Computed values

Crystal & Symmetry & Case & Functional & Remark & Volume [Å³/atom] & lab value \\
\hline
SnGe & P3m1 & - & PET-OMat-S (machine-learned potential) & - & 30.3 & - \\
D019 Fe3Sn & - & (0001) in-plane biaxial strain of +2.4% & SCAN+rVV10 & - & 14.3 & unstrained Fe3Sn (P63/mmc): volume 13.98 Å³/atom (diffraction) \\
Ag3Co3Se5S & Cm & - & DFT-PBEsol & - & 18.8 & - \\
TiMnSb & P4/nmm & - & DFT-PBEsol & - & 16.7 & - \\
SrAu4P2 & R-3m & - & PET-MAD-S 1.6 (machine-learned potential) & - & 20.1 & - \\
Tl2PBi & I-42d & - & DFT-HSE06 & - & 33.4 & - \\
ordered In0.5Ga0.5YN2 & R3m & uniaxially strained by +1.2% along [11-20] & PET-OMAD-S+D3(BJ) (machine-learned potential) & - & 15.4 & - \\
ordered Mg0.4Cd0.4Hg0.2Se0.2Te0.8 & Cm & (010) in-plane biaxial strain of -2% & DFT-PBEsol & - & 31.9 & - \\
Ti2Pt2NiCuAl2 & P-4m2 & - & LAK & - & 14.5 & - \\
CdHOBr & P6_3mc & - & r2SCAN+D3(BJ) & - & 16.0 & - \\
SrAgSn & P63/mmc & - & DFT-PBEsol & - & 26.6 & - \\
BaMgAg2V2O8 & P-3 & - & HSE12s & - & 13.5 & - \\
La2PtPdP2 & P-6m2 & (0001) in-plane biaxial strain of -1% & SOGGA & - & 20.0 & - \\
Ag10PtAu & Fmmm & (100) in-plane biaxial strain of +3% & MACE-MPA-0 (machine-learned potential) & - & 18.4 & - \\
ordered Hg0.6Zn0.4S & R3m & - & PET-MAD-S 1.6 (machine-learned potential) & - & 23.3 & - \\
ordered Ga0.2In0.8N & I-4m2 & - & revPBE0 & - & 14.7 & - \\
tin monoxide (SnO) & Pmn2_1 & (001) in-plane biaxial strain of -2% & DFT (LDA) & doubtful: it relaxed to a cell whose proportions differ from the given one's by over 8% & 16.9 & unstrained SnO (P4/nmm): volume 18.13 Å³/atom (296 K, diffraction) \\
zinc orthotitanate (Zn2TiO4) & P-3m1 & - & DFT-r2SCAN & - & 11.4 & Zn2TiO4 (P4322): volume 10.81 Å³/atom (diffraction) \\
CsRb3K2As2 & P3m1 & at 3 GPa & BEEF-vdW & - & 37.3 & - \\
tetragonal strontium molybdate & - & (100) in-plane biaxial strain of +1.5% & r2SCAN+rVV10 & - & 14.6 & unstrained SrMoO4 (I41/a): volume 14.59 Å³/atom (diffraction) \\
Ga4NAs2Sb & I-4 & - & DFT-r2SCAN & - & 20.6 & - \\
K2CdSnS4 & C2 & - & DFT-PBEsol & - & 28.0 & - \\
δ-tungsten mononitride & P-6m2 & - & DFT (LDA) & - & 9.8 & volume 10.23 Å³/atom (diffraction) \\
VW & Fd-3m & - & SOGGA11 & - & 15.1 & - \\
Rh3Cu6In2Sn & C2/m & - & r2SCAN+D3(BJ)-ATM & - & 14.1 & - \\
FeCuN & P4/nmm & external pressure of 12 GPa & DFT-HSE06 & - & 10.1 & - \\
Al3BN3P & P3m1 & - & PET-OMAD-S (machine-learned potential) & - & 10.9 & - \\
ordered In0.25Al0.75Sb & I-42m & - & DFT-r2SCAN & - & 30.8 & - \\
ZrTa2Mo & P4/mmm & - & EAM (force field) & doubtful: it relaxed to a cell whose proportions differ from the given one's by over 8% & 18.2 & - \\
BaSiSe3 & C2/m & - & PET-MAD-S 1.6 (machine-learned potential) & - & 29.2 & - \\
ordered In0.4Ga0.6P0.6Sb0.4 & R3m & - & MACE-MPA-0 (machine-learned potential) & - & 26.6 & - \\
K2AgSbO4 & I-4 & (001) in-plane biaxial strain of -1% & DFT-HSE06 & - & 18.8 & - \\